α-Ta by r²SCAN => atomic volume 18.1 Å3/atom [measured: volume = 18.01 Å³/atom (diffraction)]
tetragonal tin cadmium sulfide SnCdS2 in P4/mmm, #123 by MS2 (remark: doubtful) => mean carrier speed at the Fermi energy 6.638 10⁵ m/s
tetragonal Sr3Cr2O5F2 in I4/mmm, #139 by PBE+U => magnetic moment 0.00 Bohr magnetons per atom
Sc2YGaN4 in Pmmm by PBEsol => atomic volume 11.6 Å3/atom